First-principles data

With MACE-MPA-0 (machine-learned potential), we obtain for Ti6HfC2N5 (R3m, rhombohedral) a ΔHf of -1.53 eV atom⁻¹.
Calculations on Fe2Co2PdPtMnNi (R3m) (at 3 GPa) with PBE yield a volume per atom of 12.8 A^3/atom.
Calculations on molybdenum monoarsenide (I41md, tetragonal) with PBEsol yield a ρ of 8.919 g/cm³, a mean nearest-neighbour distance of 2.537 angstrom, a length of lattice vector a of 3.328 angstrom, a c lattice constant of 11.49 angstrom and a mean distance d_avg of the 6 nearest atoms from the Mo site of 2.539 angstrom.
Calculations on wurtzite gallium antimonide (P63mc, hexagonal) (in the unit cell of AlSb) with AM05 yield a second-order elastic constant C44 of 25.10 GPa, a Poisson's ratio (Voigt–Reuss–Hill average) of 0.232, a longitudinal sound velocity vl (polycrystalline) of 4.051 km/s, an aggregate shear-wave velocity VS of 2.392 km/s and a θD^el of 254.8 K. Experiment gives unstrained GaSb (F-43m) a Poisson's ratio of 0.248 (isotropic average of measured elastic constants), a longitudinal speed of sound of 4.3 km/s, a transverse speed of sound of 2.52 km/s and a Debye temperature of 265 K (bulk value).
Calculations on Zn5Mg2O7 (R3m, rhombohedral) (under biaxial strain of -0.5% in the (10-10) plane) with r2SCAN yield a c lattice constant of 54.96 angstrom, a ρ of 4.901 g/cm³, a mean nearest-neighbour distance of 1.969 angstrom, a smallest first-neighbour distance of magnesium of 1.960 angstrom, a maximum first-shell bond length around magnesium of 1.973 angstrom and an out-of-plane strain normal to (10-10) of 0.549 %.
Calculations on trigonal tellurium with PBE+SOC (remark: doubtful: the gap is so narrow that the bands may be crossed or inverted) yield a theoretical lowest direct band-gap energy E_dir of 0.028 eV. Measurements on it find a band gap of 0.33 eV (hexagonal).
With MACE-MPA-0 (machine-learned potential), we obtain for SnGaCaH (P3m1, trigonal) a ΔHf of -0.41 eV atom⁻¹.
With PET-OMAD-S (machine-learned potential), we obtain for Tl3BrI2 (P4/mmm, tetragonal) a softest optical mode frequency at q = 0 (negative if unstable) of 13.88 1/cm.
With PBE, we obtain for NiCo2Cu3 (P4/mmm, tetragonal) a ρ of 8.873 g/cm³, a mean nearest-neighbour distance of 2.481 angstrom, a length of lattice vector a of 2.481 angstrom, a c lattice constant of 11.16 angstrom and a mean distance d_avg of the 14 nearest atoms from the Cu site of 2.671 angstrom.
With PBEsol, we obtain for FeCoMn2 (Fm-3m) a volume per atom of 10.8 A^3/atom.
Calculations on Sc2YN3 (P-3m1, trigonal) with PW91 yield a softest optical mode frequency at q = 0 (negative if unstable) of 146.4 1/cm.
Calculations on CrCoCu2O4 (C2/m, monoclinic) with PBE+U yield a magnetic moment of 0.62 Bohr magnetons per atom.
Calculations on PtLi8O6 (R-3, rhombohedral) (under 10 GPa) with PBEsol (remark: without LO-TO splitting) yield an ω_max(Γ) of 746 1/cm.
Calculations on PbCs2SiO4 (P-3m1, trigonal) with r2SCAN (remark: doubtful: it includes the strain energy of another functional's geometry) yield a ΔHf of -1.13 eV atom⁻¹.
With PBE, we obtain for Sn2Ge3SiN8 (Pm) (+2% biaxial strain in the (001) plane) a length of lattice vector a of 8.378 angstrom, a cell length b of 3.253 angstrom, a c lattice constant of 8.242 angstrom, a ρ of 5.056 g/cm³, a mean nearest-neighbour distance of 1.859 angstrom and a smallest first-neighbour distance of tin of 1.999 angstrom.
Calculations on ordered W0.5Mo0.5Ni3 (P-6m2, hexagonal) with AM05 (remark: doubtful: it includes the strain energy of another functional's geometry) yield a ΔHf of -0.04 eV atom⁻¹.
With PBEsol, we obtain for B1 silicon carbide a length of lattice vector a of 4.037 angstrom, a ρ of 4.049 g/cm³ and a mean nearest-neighbour distance of 2.018 angstrom. In the lab, SiC (2H wurtzite, P63mc) shows a density of 3.2 g/cm³ (single crystal, X-ray density, X-ray diffraction).
With r2SCAN, we obtain for Pd5Ca (P6/mmm, hexagonal) (under biaxial strain of +0.8% in the (0001) plane) an electronic DOS in a window of about ±0.2 eV centered on the Fermi energy of 0.838 states/eV per atom, a strain energy of 1.384 meV atom⁻¹ and an average in-plane stress (σxx + σyy)/2 (tensile > 0) of 1.574 GPa.
With rev-vdW-DF2, we obtain for ZnPbSe2 (P3m1, trigonal) a volume per atom of 26.3 A^3/atom.
Calculations on a sheet of SnO (-1% biaxial strain in its plane) with LDA (remark: without LO-TO splitting) yield an ω_max(Γ) of 589 1/cm.
With PBE, we obtain for octalithium plumbate (R-3, rhombohedral) (remark: doubtful) a birefringence (ne − no) of 0.065.
With PET-OMat-S (machine-learned potential), we obtain for NiIrPd2Ge2 (P-6m2, hexagonal) a B0 of 174 GPa.
With LDA, we obtain for ordered In0.5Al0.5N (P3m1, trigonal) (in the unit cell of InGaN2) a theoretical lowest direct band-gap energy E_dir of 0.891 eV. Experiment gives In0.5Al0.5N (alloy, wurtzite, P63mc) an optical gap of 2.56 eV (film, sputtered on sapphire, degenerate n-type 10^20-10^21 cm-3, Burstein-Moss shifted).
Calculations on chromium aluminum carbide MAX phase (P63/mmc, hexagonal) with MS2 yield a volume per atom of 10.8 A^3/atom.